- TmCd (Pm-3m), on the lattice of TmZn: LDA calculated band gap 0.00 eV
- Cu2NiSn (Amm2, #38), (001) in-plane biaxial strain of -2%: PBE electronic density of states near the Fermi level (within about 0.2 eV) 0.439 states/eV per atom
- ordered AlAs0.5Sb0.5 (P-4m2, #115), at the lattice parameters of Al2PSb: PET-MAD-S 1.6 (machine-learned potential) (remark: without LO-TO splitting) top zone-centre optical mode 377 1/cm
- WSiC2 (P3m1, #156): PET-MAD-S 1.6 (machine-learned potential) volume per atom 11.4 Å³ per atom
- PbSiC2 (P63mc, #186): PET-OMat-S+D3(BJ) (machine-learned potential) (remark: without LO-TO splitting) top zone-centre optical mode 891 1/cm
- layered perovskite Sr2MoO4 (I4/mmm), +6.75% shear strain between [001] and [100]: PET-OMat-S (machine-learned potential) elastic strain energy 11.75 meV atom⁻¹, shear stress 3.662 GPa
- beta-Sn (I41/amd): PBEsol lattice constant a 5.827 angstrom, lattice parameter c 3.161 angstrom, ρ_calc 7.346 g/cm³, average distance from each atom to its closest neighbor 3.019 angstrom [experiment: a = 5.82, c = 3.18 Å (tetragonal, 293 K), density 7.31 g/cm³ (β (white), 293 K)]
- CaCuP (P63/mmc, #194), (0001) in-plane biaxial strain of +0.75%: PET-MAD-S 1.6 (machine-learned potential) elastic strain energy 1.288 meV atom⁻¹, mean biaxial stress (tension positive) 1.493 GPa
- BaSrZr2O6 (Fm-3m, #225), (001) in-plane biaxial strain of -1.6%: LDA ρ_calc 6.096 g/cm³, average distance from each atom to its closest neighbor 2.208 angstrom, shortest Ba nearest-neighbour distance 2.871 angstrom, longest Ba–X distance (X = first-shell neighbor) 2.906 angstrom, out-of-plane strain ε_⊥ for the (001) orientation 0.787 %
- spinel Sn3N4 (Fd-3m): vdW-DF-cx volume per atom 13.8 Å³ per atom
- HfSi5N8 (R-3m, #166), at the lattice parameters of GeSi5N8: GFN1-xTB (tight binding) directionally averaged hole effective mass (harmonic mean) 1.021 m_e
- KRbFBr (Pmmm, #47), pressurized to 1 GPa: PBEsol volume per atom 25.4 Å³ per atom
- CoRu (Pm-3m, #221): WC electronic density of states near the Fermi level (within about 0.2 eV) 1.738 states/eV per atom, Fermi velocity averaged over the Fermi surface 3.141 10⁵ m/s, spin polarization near E_F -48.66 %, highest spin magnetic moment among all atomic sites 1.394 μ_B
- MnFeCo3Pd3 (P4mm, #99), (001) in-plane biaxial strain of +1.6%: RPBE electronic density of states near the Fermi level (within about 0.2 eV) 0.935 states/eV per atom, spin polarization near E_F -66.04 %, highest spin magnetic moment among all atomic sites 3.760 μ_B
- K4TiSe4 (P-43m): PET-OMAD-S (machine-learned potential) formation energy per atom -1.17 eV atom⁻¹
- MgLaYO4 (I4mm), on the lattice of MgLaScO4: PBE directionally averaged hole effective mass (harmonic mean) 2.329 m_e
- PbCaHf2O6 (P4/mmm, #123), pressurized to 6 GPa: PBE average electron effective mass 0.62 m_e
- Cu2AsBr (R3m, #160): PBE+D3 elastic constant C13 52.86 GPa, elastic constant C33 135.7 GPa, elastic constant C44 12.22 GPa, VRH Poisson's ratio 0.421, longitudinal sound velocity v_l (polycrystalline) 3.406 km/s, polycrystalline transverse sound velocity 1.259 km/s
- α-quartz SiO2 (P3221), +3% biaxial strain in the (0001) plane, other dimensions held: PBEsol+D3(BJ)-ATM (remark: without LO-TO splitting) top zone-centre optical mode 1137 1/cm [experiment: unstrained SiO2 (P3221): highest zone-centre phonon 1157 cm⁻¹ (1.5 K, infrared reflectivity fit)]
- cuprite (cuprous oxide), -1.5% uniaxial deformation along [111]: PET-MAD-S 1.6 (machine-learned potential) volume per atom 12.7 Å³ per atom [experiment: unstrained Cu2O (Pn-3m): volume 12.97 Å³/atom (diffraction)]
- CoNi3Cu2Sn2 (Pm, #6), (010) in-plane biaxial strain of +1.6%: PBEsol calculated band gap 0.00 eV
- Ti3VO8 (Cm, #8): mBJ calculated band gap 2.23 eV
- HfVS4 (R-3m, #166): PBE (remark: doubtful: it includes the strain energy of another functional's geometry) formation energy per atom -0.82 eV atom⁻¹
- α-germanium nitride, pressurized to 8 GPa: PBEsol minimum optical phonon frequency ω_min at the Γ point (imaginary modes negative) 106.2 1/cm
- Ba2ScSbO6 (P4/mmm, #123), ordered, space group P4/mmm, 67% unlike pairs: PBE volume per atom 14.3 Å³ per atom
- SnWO5 (Pmn21, #31), (001) biaxial strain, ε_∥ = -3%, ε_⊥ = 0: PBE calculated E_g (direct) 1.036 eV
- B2 TiRu (Pm-3m), +0.8% biaxial strain in the (110) plane: r2SCAN minimum optical phonon frequency ω_min at the Γ point (imaginary modes negative) 219.4 1/cm
- ordered Mg0.5Zn0.5O (Cm, #8): MACE-MPA-0 (machine-learned potential) energy relative to the C2/m ordering -0.653 meV atom⁻¹
- Pb2HfSnO6 (Pmm2, #25): PW91 calculated E_g (direct) 2.301 eV
- GeSi5 (Imm2), +3.6% shear strain between [100] and [001]: GFN1-xTB (tight binding) calculated band gap 0.28 eV
- Ti3Ta2Pt4Cu (P4mm, #99): RPBE calculated band gap 0.00 eV
- TiSn3S7Se (P3m1): rev-vdW-DF2 formation energy per atom -0.70 eV atom⁻¹